DFT-PBEsol predicts that WFe2Zn (P4/mmm) (remark: without LO-TO splitting) has a top optical phonon of 268 cm⁻¹.

r²SCAN+D3(BJ)-ATM gives tetragonal O8Ta3V (I-42m, #121) (remark: doubtful: it includes the strain energy of another functional's geometry) an energy of formation of -2.8 eV per atom.

DFT-HSE06 gives Ag2AsOF5 (Imm2) (-1% biaxial strain in the (001) plane) a calculated band gap of 3.3 eV.

DFT-PBEsol gives orthorhombic InSb (Cmcm, #63) (-1% biaxial strain in the (100) plane) a density of states within about 0.4 eV of the Fermi level of 0.374 states/eV per atom, an energy relative to the unstrained cell of 2.139 meV/atom and a mean in-plane stress, positive in tension of -1.397 GPa.

PET-MAD-S 1.6 (machine-learned potential) gives orthorhombic AlYZn (Imm2, #44) a lowest optical phonon at the zone centre (negative if imaginary) of 75.67 cm⁻¹.

DFT-r2SCAN predicts that orthorhombic MgN2Si (Pna2_1, #33) (+0.8% uniaxial strain along [001]) has a volume of 11 Å³ per atom.

As measured, unstrained PbS (rocksalt, Fm-3m) has a smallest direct gap of 0.41 eV (300 K). r²SCAN0 gives hexagonal PbS (P6_3mc, #186) (-2% biaxial strain in the (0001) plane) a calculated smallest direct gap of 1.869 eV.

Experiment gives unstrained C4H5N3O5 (P-1) a volume of 9.84 Å³/atom (170 K, diffraction). r²SCAN+D3(BJ) predicts that triclinic C4H5N3O5 (P-1, #2) (-0.75% biaxial strain in the (001) plane) has a volume of 9 Å³ per atom.

DFT-r2SCAN gives PdNi8CuSn2 (P3m1) a lattice constant a of 4.118 Å, a lattice constant c of 10.14 Å, a density of 9.778 g/cm³ and a mean distance to the nearest neighbour of 2.481 Å.

r²SCAN+rVV10 predicts that orthorhombic C4FeO4 (Ibam, #72) (-1% uniaxial strain along [100]) has a hole mass (harmonic mean over directions) of 2.744 m_e, an energy relative to the unstrained cell of 0.268 meV/atom and a uniaxial stress, positive in tension of -0.283 GPa.

r²SCAN+D3(BJ) gives monoclinic CH7N7O4 (Pc, #7) (+3.6% biaxial strain in the (001) plane, other dimensions held) (remark: doubtful) a mean electron mass of 7.33 electron masses.

rSCAN gives trigonal Al3CoNi (P3m1, #156) a calculated band gap of 0.0 eV.

DFT-HSE06 gives tetragonal CaCl4Cu (I4/mcm, #140) a largest spin moment on one atom of 0.634 μB.

MACE-MPA-0 (machine-learned potential) predicts that hexagonal Fe2Si (P-62m, #189) (at 6 GPa) (remark: doubtful: it relaxed to a cell whose proportions differ from the given one's by over 8%) has a volume of 11 Å³ per atom.

WC gives cubic Cu3Li (Pm-3m, #221) a volume of 11 Å³ per atom.

DFT-HSE06 gives orthorhombic CSi13 (Imm2, #44) a calculated smallest direct gap of 0.457 eV.

DFT-PBEsol gives tetragonal Hg3Se5Sn2 (I4/mmm, #139) an energy of formation of -0.3 eV per atom.

r²SCAN+D3(BJ) predicts that trigonal SSb (P-3m1, #164) (-1% biaxial strain in the (0001) plane) has an energy relative to the unstrained cell of 1.483 meV/atom and a mean in-plane stress, positive in tension of -0.934 GPa.

DFT-r2SCAN predicts that tetragonal Ga3Ir4Zn (P4/mmm, #123) has a lattice constant a of 4.264 Å, a lattice constant c of 6.048 Å, a density of 15.76 g/cm³ and a mean distance to the nearest neighbour of 2.609 Å.

rVV10 gives triclinic FITeZr (P1, #1) a mean electron mass of 0.52 electron masses.

PET-OMat-S (machine-learned potential) gives trigonal InNi2 (P-3m1, #164) a lowest optical phonon at the zone centre (negative if imaginary) of 80.14 cm⁻¹.

DFT-HSE06 gives LiNGeO (R-3) a calculated band gap of 2.5 eV.

r²SCAN+rVV10 predicts that orthorhombic C2SnZn2 (Imm2, #44) has a density of 5.896 g/cm³, a mean distance to the nearest neighbour of 2.005 Å, a lattice constant a of 2.725 Å, a lattice constant b of 3.504 Å, a lattice constant c of 32.26 Å and a mean distance from the Zn site to its first shell of neighbours of 2.233 Å.

DFT-HSE06 gives CoNi2CuSn4 (P3m1) (+3.38% shear strain between [0001] and [11-20]) a calculated band gap of 0.0 eV.

DFT (LDA) gives tetragonal Ga4ScTa2 (I4/mmm, #139) a density of states within about 0.2 eV of the Fermi level of 0.400 states/eV per atom.

SevenNet-0 (machine-learned potential) gives tetragonal BiNS2U2 (P-4m2, #115) a lowest optical phonon at the zone centre (negative if imaginary) of -238.4 cm⁻¹.

DFT-HSE06 gives cubic AtK (F-43m, #216) a calculated smallest direct gap of 4.151 eV and an energy relative to the rocksalt structure of 96.07 meV/atom.

Experimentally, InS (orthorhombic, Pnnm) at ambient pressure has a density of 5.2 g/cm³ (298 K). HSE06+D3 gives hexagonal InS (P6_3/mmc, #194) (at 4 GPa) a lattice constant a of 3.784 Å, a lattice constant c of 15.58 Å, a density of 5.048 g/cm³, a mean distance to the nearest neighbour of 2.481 Å, a shortest distance from S to its first shell of neighbours of 2.481 Å and a longest distance from S to its first shell of neighbours of 2.481 Å.

DFT-PBEsol predicts that trigonal Cl6MgSn (P312, #149) has an elastic constant C33 of 65.24 GPa, an elastic constant C44 of 20.06 GPa, a Poisson's ratio (Hill average) of 0.269, a longitudinal speed of sound in a polycrystal of 4.312 km/s, a transverse speed of sound in a polycrystal of 2.425 km/s and an elastic Debye temperature of 283.1 K.

DFT-r2SCAN gives Na2ZrSeO6 (R-3) (+1% biaxial strain in the (0001) plane) a calculated smallest direct gap of 2.401 eV.

optB88-vdW predicts that MnOs6Ga (P-6m2) (remark: doubtful: it includes the strain energy of another functional's geometry) has an energy of formation of 0.2 eV per atom.

MS1 predicts that BaAl2HfO6 (R32) has a mean electron mass of 0.56 electron masses.